cubic Pb₃GeO [Pm3̄m, cubic]
functional: MACE-MPA-0 (machine-learned potential)
volume per atom: 25.2 Å^3/atom

rhombohedral Ga₄P₃As [R3m, rhombohedral]
functional: HSE06 hybrid DFT
electron effective mass m*: 0.31 m_0

Na2InBiI6 [R3], +1% biaxial strain in the (0001) plane, other dimensions held
functional: DFT (PBEsol)
hole conductivity effective mass (directional harmonic mean): 0.378 m_0
E_strain: 0.603 meV atom⁻¹
average of the two in-plane principal stresses (tension taken as positive): 0.283 GPa

triclinic C₁₀H₄Cl₂N₂S [P1̄, triclinic], at 3 GPa
functional: r2SCAN meta-GGA
remark: doubtful
hole conductivity effective mass (directional harmonic mean): 1.193 m_0

tetragonal SnTe₃ [P4/nmm, tetragonal], started as P21/m
functional: LDA (VWN)
DOS within ~0.2 eV of E_F: 0.457 states/eV per atom

monoclinic CdHg₃Pb₂Si₂P₈ [C2, monoclinic]
functional: DFT (PBEsol)
E_form: 0.04 eV per atom

trigonal Na₃LaAs₂ [P3̄m1, trigonal]
functional: r2SCAN meta-GGA
calculated E_g^dir: 1.818 eV

monoclinic C₄H₆O₂ [P2₁/c, monoclinic]
functional: rVV10
volume per atom: 8.9 Å^3/atom

tetragonal ScIn₂AlN₄ [P4/mmm, tetragonal]
functional: HSE06 hybrid DFT
calculated band-gap energy: 1.79 eV

monoclinic ScBiO₃ [Cc, monoclinic], +1.5% uniaxial strain along [001]
functional: HSE06 hybrid DFT
calculated E_g^dir: 4.002 eV

rhombohedral VS₂H [R3m, rhombohedral]
functional: rMS-RPBEl
electron effective mass m*: 0.96 m_0

monoclinic ZrVMo₂N₄ [P2/m, monoclinic], P2/m order with 22% unlike pairs
functional: N12
DOS within ~0.4 eV of E_F: 0.431 states/eV per atom

tetragonal EuCo₄P₃ [P4/mmm, tetragonal], +2% biaxial strain in the (001) plane
functional: DFT (PBEsol)
volume per atom: 13.3 Å^3/atom

L12 Fe₃Pt, +0.5% biaxial strain in the (111) plane
functional: r2SCAN meta-GGA
cell parameter a: 3.731 Å
ρ_calc: 11.60 g/cm^3
mean nearest-neighbour (NN) spacing: 2.616 Å
minimum first-shell distance around Fe: 2.616 Å
longest Fe bond length in the first coordination shell: 2.660 Å
strain along the (111) plane normal: -1.983 %
experiment: unstrained Fe3Pt (L1_2, Pm-3m): a = 3.73 Å (ordered, below 850 C)

Mn3Fe2Co [Pm]
functional: TM
remark: doubtful: it includes the strain energy of another functional's geometry
E_form: 0.10 eV per atom

CaFeNiSi2 [I-4m2], -2% biaxial strain in the (001) plane
functional: r2SCAN meta-GGA
volume per atom: 14.6 Å^3/atom

ThSi2-type barium digermanide
functional: PET-OMAD-S (machine-learned potential)
E_form: -0.54 eV per atom

TiGeO4 [C2/m], C2/m order with 75% unlike pairs
functional: r2SCAN meta-GGA
volume per atom: 11.0 Å^3/atom

hexagonal ZrFe₂Sb [P6₃/mmc, hexagonal]
functional: DFT (PBEsol)
remark: not the ground state; without LO-TO splitting
highest optical phonon frequency at Γ: 253 cm-1

triclinic C₁₀H₁₀Cl₂CdN₆O₂ [P1̄, triclinic]
functional: LAK
calculated E_g^dir: 3.084 eV

rhombohedral Sc₂SiSe [R3̄m, rhombohedral]
functional: DFT (PBEsol)
volume per atom: 19.8 Å^3/atom

tetragonal CBrN [P4/nmm, tetragonal], at 0.5 GPa
functional: HSE06+D3
remark: without LO-TO splitting
highest optical phonon frequency at Γ: 2331 cm-1
experiment: CBrN (Pmmn) at ambient pressure: highest zone-centre phonon 2190 cm⁻¹ (polycrystal, 78 K, Raman)

rhombohedral Ga₆AlN₃Sb₄ [R3m, rhombohedral]
functional: DFT (PBEsol)
volume per atom: 20.5 Å^3/atom

rhombohedral PtAuAg₂ [R3̄m, rhombohedral], +1.2% uniaxial strain along [0001]
functional: DFT (PBEsol)
volume per atom: 16.2 Å^3/atom